DFT results

formula  symmetry  system  method  remark  result  experiment
Nb₂Pt₃Co₃  P4̄m2  -  MACE-MPA-0 (machine-learned potential)  -  elastic modulus C44 133.8 GPa; Poisson's ratio (Voigt–Reuss–Hill average) 0.307; isotropic aggregate VP 5.434 km s⁻¹; polycrystalline shear wave velocity 2.869 km s⁻¹; elastic-constant Debye temperature TD 394.2 K  -
BiRuTi₂O₆  R3  -  SevenNet-l3i5 (machine-learned potential)  -  elastic modulus C44 44.04 GPa; Poisson's ratio (Voigt–Reuss–Hill average) 0.388; isotropic aggregate VP 5.287 km s⁻¹; polycrystalline shear wave velocity 2.262 km s⁻¹; elastic-constant Debye temperature TD 335.6 K  -
ordered Sn₀.₂Si₀.₈C  R3m  -  PET-OMat-S (machine-learned potential)  -  elastic modulus C44 132.2 GPa  -
PbSi₉  I4̄  -  PET-OMat-S (machine-learned potential)  -  elastic modulus C44 62.30 GPa; Poisson's ratio (Voigt–Reuss–Hill average) 0.230; isotropic aggregate VP 6.447 km s⁻¹; polycrystalline shear wave velocity 3.818 km s⁻¹; elastic-constant Debye temperature TD 449.7 K  -
CuAu-ordered InGaP2  P-4m2  -  PET-OMAD-S (machine-learned potential)  -  elastic modulus C44 44.86 GPa; Poisson's ratio (Voigt–Reuss–Hill average) 0.291; Vickers hardness HV from an empirical formula 5.183 GPa; isotropic aggregate VP 5.080 km s⁻¹; polycrystalline shear wave velocity 2.758 km s⁻¹; elastic-constant Debye temperature TD 323.7 K  -
HfSiSe (hafnium silicon selenide)  P4/nmm  -  DFT (PBE)  doubtful  elastic modulus C44 87.66 GPa; Poisson's ratio (Voigt–Reuss–Hill average) 0.259; isotropic aggregate VP 4.722 km s⁻¹; polycrystalline shear wave velocity 2.693 km s⁻¹; elastic-constant Debye temperature TD 338.5 K  -
ordered Sc₀.₂₅In₀.₂₅Al₀.₅N  P4/mmm  -  PET-OMat-S (machine-learned potential)  -  elastic modulus C44 170.1 GPa; Poisson's ratio (Voigt–Reuss–Hill average) 0.226; isotropic aggregate VP 8.559 km s⁻¹; polycrystalline shear wave velocity 5.093 km s⁻¹; elastic-constant Debye temperature TD 763.9 K  -
ordered Hg₀.₅Zn₀.₅Se  P3m1  -  SevenNet-0 (machine-learned potential)  -  elastic modulus C44 12.56 GPa; Poisson's ratio (Voigt–Reuss–Hill average) 0.362; isotropic aggregate VP 3.184 km s⁻¹; polycrystalline shear wave velocity 1.480 km s⁻¹; elastic-constant Debye temperature TD 165.1 K  -
LaAgSb₂  P4/nmm  -  DFT (PBEsol)  -  elastic modulus C44 38.56 GPa; Poisson's ratio (Voigt–Reuss–Hill average) 0.285; isotropic aggregate VP 3.842 km s⁻¹; polycrystalline shear wave velocity 2.107 km s⁻¹; elastic-constant Debye temperature TD 237.6 K  Debye temperature = 260 K (layered tetragonal Sb-square-net structure, single crystal, calorimetric, relaxation calorimetry)
body-centered cubic molybdenum  -  -  DFT (PBE)  -  elastic modulus C44 101.0 GPa; Poisson's ratio (Voigt–Reuss–Hill average) 0.302; isotropic aggregate VP 6.452 km s⁻¹; polycrystalline shear wave velocity 3.436 km s⁻¹; elastic-constant Debye temperature TD 455.5 K  C44 = 109.2 GPa (bcc, 298 K), Poisson's ratio = 0.32 (isotropic), longitudinal speed of sound = 6.25 km/s (polycrystal, 295 K), transverse speed of sound = 3.49 km/s, Debye temperature = 380 K (approximate value)
ScAu₂CrO₄  P3̄m1  -  MACE-MPA-0 (machine-learned potential)  -  elastic modulus C44 30.25 GPa; Poisson's ratio (Voigt–Reuss–Hill average) 0.340; isotropic aggregate VP 4.711 km s⁻¹; polycrystalline shear wave velocity 2.322 km s⁻¹; elastic-constant Debye temperature TD 326.7 K  -
Cd₂HgS₂Se  P3m1  -  DFT (PBE)  -  elastic modulus C44 13.52 GPa  -
wurtzite InAs  P63mc  -  GFN1-xTB (tight binding)  -  elastic modulus C44 11.19 GPa; Poisson's ratio (Voigt–Reuss–Hill average) 0.378; Vickers hardness HV from an empirical formula 2.126 GPa; isotropic aggregate VP 3.581 km s⁻¹; polycrystalline shear wave velocity 1.585 km s⁻¹; elastic-constant Debye temperature TD 175.2 K  InAs (F-43m): Poisson's ratio = 0.3, Knoop hardness = 330 kgf/mm², or 3.24 GPa (298 K), longitudinal speed of sound = 4.28 km/s, transverse speed of sound = 2.35 km/s; InAs (cubic, F-43m): Debye temperature = 248 K (300 K)
NbP (niobium phosphide)  I4₁md  -  DFT (PBE)  doubtful  elastic modulus C44 92.01 GPa; Poisson's ratio (Voigt–Reuss–Hill average) 0.271; isotropic aggregate VP 7.087 km s⁻¹; polycrystalline shear wave velocity 3.971 km s⁻¹; elastic-constant Debye temperature TD 522.3 K  C44 = 109 GPa (tetragonal non-centrosymmetric, single crystal, 77 K, ultrasound pulse-echo)
Cd₂ZnSeTe₂  P3m1  -  PET-OMAD-S (machine-learned potential)  -  elastic modulus C44 13.86 GPa; Poisson's ratio (Voigt–Reuss–Hill average) 0.344; isotropic aggregate VP 3.426 km s⁻¹; polycrystalline shear wave velocity 1.672 km s⁻¹; elastic-constant Debye temperature TD 179.8 K  -
ordered AlTe₀.₅Se₀.₂₅S₀.₂₅  P3m1  cell parameters taken from Ga₄Te₂SeS  PET-MAD-S 1.6+D3(BJ) (machine-learned potential)  -  elastic modulus C44 12.42 GPa  -
MoTi  Pm3̄m  -  DFT (PBEsol)  -  elastic modulus C44 8.39 GPa; Poisson's ratio (Voigt–Reuss–Hill average) 0.457; isotropic aggregate VP 5.155 km s⁻¹  -
Li2VNbO6  P4/m  -  SevenNet-l3i5 (machine-learned potential)  -  elastic modulus C44 63.11 GPa; Poisson's ratio (Voigt–Reuss–Hill average) 0.248; isotropic aggregate VP 8.139 km s⁻¹; polycrystalline shear wave velocity 4.712 km s⁻¹; elastic-constant Debye temperature TD 702.4 K  -
ordered BiSbSe₀.₅Te₂.₅  R3m  -  MACE-MPA-0+D3(BJ) (machine-learned potential)  -  elastic modulus C44 25.55 GPa; Poisson's ratio (Voigt–Reuss–Hill average) 0.291  -
rock-salt scandium bismuthide  -  -  DFT (PBE)  -  elastic modulus C44 20.26 GPa; Poisson's ratio (Voigt–Reuss–Hill average) 0.278; isotropic aggregate VP 3.602 km s⁻¹; polycrystalline shear wave velocity 1.998 km s⁻¹; elastic-constant Debye temperature TD 219.7 K  -
ordered Hf₀.₂₅Zr₀.₅Ti₀.₂₅N  P4mm  -  MACE-MPA-0 (machine-learned potential)  -  elastic modulus C44 105.3 GPa  -
HfN (hafnium nitride)  P6₃/mmc  -  PET-OMAD-S (machine-learned potential)  -  elastic modulus C44 139.2 GPa; Poisson's ratio (Voigt–Reuss–Hill average) 0.245; isotropic aggregate VP 5.663 km s⁻¹; polycrystalline shear wave velocity 3.291 km s⁻¹; elastic-constant Debye temperature TD 483.9 K  HfN (Fm-3m): Poisson's ratio = 0.28 (sound velocity); HfN (NaCl type, Fm-3m): Debye temperature = 291 K (298 K, diffraction, X-ray Debye-Waller factors)
RuCo₂Ni₂Si₁₀  I4mm  -  SevenNet-0 (machine-learned potential)  -  elastic modulus C44 25.73 GPa; Poisson's ratio (Voigt–Reuss–Hill average) 0.447; isotropic aggregate VP 5.871 km s⁻¹; polycrystalline shear wave velocity 1.826 km s⁻¹; elastic-constant Debye temperature TD 259.9 K  -
ordered Ga₀.₅Al₀.₅P₀.₅Sb₀.₅  P3m1  -  DFT (PBE)  -  elastic modulus C44 28.01 GPa  -
PbSrNb₂O₆  P4/mmm  -  SevenNet-0 (machine-learned potential)  -  elastic modulus C44 36.81 GPa; Poisson's ratio (Voigt–Reuss–Hill average) 0.343; isotropic aggregate VP 5.961 km s⁻¹; polycrystalline shear wave velocity 2.911 km s⁻¹; elastic-constant Debye temperature TD 406.7 K  -
RuFe₃Si₄  R3  -  PET-OMat-S (machine-learned potential)  -  elastic modulus C44 111.6 GPa  -
ordered Ga₀.₇₅Al₀.₂₅P₀.₇₅Sb₀.₂₅  P3m1  -  DFT (PBEsol)  -  elastic modulus C44 32.18 GPa; Poisson's ratio (Voigt–Reuss–Hill average) 0.284; Vickers hardness HV from an empirical formula 5.446 GPa; isotropic aggregate VP 5.323 km s⁻¹; polycrystalline shear wave velocity 2.925 km s⁻¹; elastic-constant Debye temperature TD 345.4 K  -
TiSiC₂  P3m1  -  PET-MAD-S 1.6 (machine-learned potential)  -  elastic modulus C44 74.07 GPa; Poisson's ratio (Voigt–Reuss–Hill average) 0.256; isotropic aggregate VP 9.553 km s⁻¹; polycrystalline shear wave velocity 5.475 km s⁻¹; elastic-constant Debye temperature TD 799.4 K  -
MoMnB₂  I4₁md  -  MACE-MPA-0 (machine-learned potential)  -  elastic modulus C44 186.5 GPa  -
Ga4TeSe2S  P3m1  -  PET-MAD-S 1.6+D3(BJ) (machine-learned potential)  -  elastic modulus C44 11.27 GPa  -
PtInTl  F4̄3m  -  DFT (PBEsol)  -  elastic modulus C44 21.80 GPa; Poisson's ratio (Voigt–Reuss–Hill average) 0.378; isotropic aggregate VP 3.042 km s⁻¹; polycrystalline shear wave velocity 1.349 km s⁻¹; elastic-constant Debye temperature TD 160.1 K  -
Sn4SeTe3  P4/mmm  on the lattice of Pb4SeTe3  DFT (PBEsol)  -  elastic modulus C44 15.56 GPa; Poisson's ratio (Voigt–Reuss–Hill average) 0.209; isotropic aggregate VP 3.351 km s⁻¹; polycrystalline shear wave velocity 2.032 km s⁻¹; elastic-constant Debye temperature TD 210.1 K  -